1. Mg4Pd5Au [P4/mmm], (110) surface, film 9.1 angstroms in thickness: PBEsol work function φ 4.25 eV
2. SrMgPdSi2 [I-4m2], neutral palladium-on-magnesium antisite, 25-site supercell: r2SCAN density of states within about 0.4 eV of the Fermi energy 0.381 states/eV per atom
3. BaYZn2Ge2 [P-3m1]: optPBE-vdW (remark: doubtful: it includes the strain energy of another functional's geometry) formation energy per atom -0.59 eV/atom
4. MgCd4S3Se2 [P1], neutral Cd vacancy (site 3 of 4), 30-atom cell: mBEEF cell spin magnetic moment 2 μ_B, highest spin moment of any atom 0.379 μ_B
5. Sc3Ir3Ge2Si [P31m], neutral Sc-on-Ir antisite, 27-atom cell, from the pure elements: PBEsol formation enthalpy 1.00 eV
6. Nb3V2W3 [Cmmm]: PBEsol polycrystalline longitudinal elastic wave velocity v_l 5.000 km/s, transverse sound velocity v_t of the polycrystalline aggregate 2.149 km/s, θ_D from elastic constants 288.9 K
7. SrIn8 [I4/mmm]: PET-OMAD-S (machine-learned potential) (remark: doubtful: it relaxed to a cell whose proportions differ from the given one's by over 8%; without LO-TO splitting) ω_max(Γ) 112 cm⁻¹
8. scandium aluminate perovskite, substitutional tantalum impurity at the aluminum site, 1 of 8 replaced: r2SCAN cell spin magnetic moment 2 μ_B
9. Mn4Co8ZnIn3 [Pm-3m]: r2SCAN (remark: doubtful) polycrystalline longitudinal elastic wave velocity v_l 5.096 km/s, transverse sound velocity v_t of the polycrystalline aggregate 2.851 km/s, θ_D from elastic constants 401.2 K
10. Ba3CaRu2O8Cl [C2/m], close pair: HSE06 (remark: doubtful: it includes the strain energy of another functional's geometry) pair association energy (negative favors association) -6.603 eV
11. Pt5In [C2/m], (100) surface, film 9.2 angstroms in thickness: vdW-DF-cx work function φ 5.46 eV
12. Be2BO3F [R-3c], substitutional tin impurity at the boron site, 1 of 6 replaced: HSE06 (remark: doubtful: two programs disagree under PBEsol) highest spin moment of any atom 0.140 μ_B
13. Hf4SiN2 [Cmcm], substitutional germanium impurity at the silicon site, 1 of 4 replaced: r2SCAN substitutional energy 0.18 eV
14. Ba4ZnIn2 [I4/mmm], substitutional gallium impurity at the indium site, 1 of 8 replaced: optB88-vdW density of states within about 0.4 eV of the Fermi energy 0.918 states/eV per atom
15. Pt2Al3 [P-3m1], substitutional titanium impurity at the platinum site, 1 of 18 replaced: PBEsol density of states within about 0.4 eV of the Fermi energy 0.292 states/eV per atom
16. Pt5Ni4 [I4/mmm], (110) surface, film 5.7 angstroms in thickness: PET-OMat-S (machine-learned potential) γ_surf 1.99 J m⁻²
17. Pt5Cu [P4/mmm], (110) surface, film 5.8 angstroms in thickness: r2SCAN γ_surf 2.06 J m⁻²
18. ZrV4Ru5 [P4/mmm]: HSE06 density of states within about 0.2 eV of the Fermi energy 0.715 states/eV per atom
19. Ta4Al3 [P6/mmm], neutral N interstitial, 28-atom cell: optB88-vdW density of states within about 0.4 eV of the Fermi energy 0.667 states/eV per atom
20. VSiSb [P4/nmm], (100) surface, film 8.8 angstroms in thickness: HSE06 net magnetic moment μ 0.27 μB/atom
21. cadmium ferrite [I4_1/amd]: r2SCAN cell length a 6.120 angstrom, lattice parameter c 8.823 angstrom
22. Sc3PdNi2 [P4/mmm]: AM05 density of states within about 0.4 eV of the Fermi energy 0.689 states/eV per atom
23. ordered Sc1.5Al0.5N [P6_3/mmc], substitutional phosphorus impurity at the nitrogen site, 1 of 16 replaced: r2SCAN substitutional energy 3.09 eV
24. wurtzite silicon carbide: PBEsol mean atomic volume 10.4 Å3/atom [measured: volume 10.34 Å³/atom (diffraction)]